Simulation summary

At the r²SCAN level, In4BrClI2 (Cm) (under 0.5 GPa) shows a volume of 33.7 Å³ per atom.
According to PET-OMat-S (machine-learned potential), RuPdGe2 (Pmn2_1) (+0.75% isotropic strain within the (100) plane) has an energy relative to the unstrained cell of 1.185 meV/atom and a mean in-plane stress, positive in tension of 1.620 GPa.
At the LAK level, InAlN2 (P3m1) shows a volume of 13.2 Å³ per atom.
According to GGA-PBEsol, Mg6N2PSb (P4/mmm) (-1.2% uniaxial strain along [110]) has a lattice constant a of 4.223 Å, a lattice constant c of 8.524 Å, a density of 3.568 g/cm³, a mean distance to the nearest neighbour of 2.276 Å, a shortest distance from Sb to its first shell of neighbours of 2.966 Å and a longest distance from Sb to its first shell of neighbours of 3.069 Å.
At the GGA-PBEsol level, RbFeF4 (P4/mmm) shows a net moment of 0.00 μB per atom.
At the optB88-vdW level, Co3Cu3Sn2 (R-3m) shows a net moment of 0.43 μB per atom.
At the PET-OMat-S (machine-learned potential) level, Al6PAs2Sb3 (P3m1) (+0.75% biaxial strain in the (0001) plane) shows a lowest optical phonon at the zone centre (negative if imaginary) of 36.67 cm⁻¹.
According to MACE-MPA-0 (machine-learned potential), KNa7B4O10 (P1) has an energy of formation of -2.20 eV per atom.
At the HSE06@PBE level, Cd5HgS3Se3 (Cm) (+2% isotropic strain within the (001) plane) shows a calculated smallest direct gap of 1.310 eV.
According to GGA-PBE, Mo7CrN8 (Cm) (-1.5% biaxial strain in the (001) plane) has a lattice constant a of 9.768 Å, a lattice constant b of 5.630 Å, a lattice constant c of 5.651 Å, a density of 8.930 g/cm³, a mean distance to the nearest neighbour of 2.112 Å and a shortest distance from Cr to its first shell of neighbours of 2.054 Å.
According to rev-vdW-DF2, ordered Sn0.25Ge0.75Se (Cc) has an energy of formation of -0.30 eV per atom.
According to PET-OMat-S (machine-learned potential), TiNiCu (I4mm) (+1% uniaxial deformation along [110]) has an energy relative to the unstrained cell of 0.938 meV/atom and a uniaxial stress, positive in tension of 2.380 GPa.
At the r²SCAN level, TaVS5 (Cmmm) shows a density of states within about 0.4 eV of the Fermi level of 0.549 states/eV per atom.
According to r²SCAN, Pb2RuZrO6 (I4/m) has a density of states within about 0.2 eV of the Fermi level of 0.272 states/eV per atom, a spin polarisation near the Fermi level of -100 % and a largest spin moment on one atom of 1.458 μB.
At the GGA-PBE level, an ultrathin sheet of PtS2 (+2% in-plane biaxial strain) shows an electron affinity of 4.69 eV.
Measurements on unstrained LaAlO3 (rhombohedral perovskite, R-3c) find a band gap of 5.5 eV (single crystal, 300 K, VUV optical absorption). According to GW (G₀W₀@PBE), cubic perovskite LaAlO3 (-2.25% (001) biaxial strain, out-of-plane dimension fixed) has a calculated band gap of 4.48 eV.
According to PET-OMAD-S (machine-learned potential), PbGe (P6_3mc) (-0.75% isotropic strain within the (11-20) plane) has an energy relative to the unstrained cell of 0.774 meV/atom and a mean in-plane stress, positive in tension of -0.504 GPa.
At the rev-vdW-DF2 level, GeReS2Se2 (P3m1) shows a net moment of 0.12 μB per atom.
At the LDA level, ordered In0.75Ga0.25Se (Pm) (remark: doubtful: the gap is so narrow that the bands may be inverted) shows a hole mass (harmonic mean over directions) of 0.083 m_e.
At the rigid-ion Morse (force field) level, ordered Mg0.25Zn0.75O (I-42m) (-0.75% isotropic strain within the (001) plane) shows a volume of 11.7 Å³ per atom.
As measured, Ta2O5 (phase not stated) has a density of 8.2 g/cm³ (given as specific gravity). At the GGA-PBEsol level, Ta2O5 (Cmmm) shows a lattice constant a of 3.839 Å, a lattice constant b of 13.01 Å, a lattice constant c of 3.860 Å, a density of 7.613 g/cm³, a mean distance to the nearest neighbour of 1.933 Å and a shortest distance from Ta to its first shell of neighbours of 1.900 Å.
At the GGA-PBE level, Ba2PbSn3O9 (P4/mmm) shows a bulk modulus of 138 GPa.
According to PET-OMat-S (machine-learned potential), CoSnSb2 (R3m) has an elastic constant C44 of 1.92 GPa and a Poisson's ratio (Hill average) of 0.444.
At the PET-MAD-S 1.6 (machine-learned potential) level, ordered Mg0.5Zn0.5Se (R-3m) (remark: without LO-TO splitting) shows a top optical phonon of 276 cm⁻¹.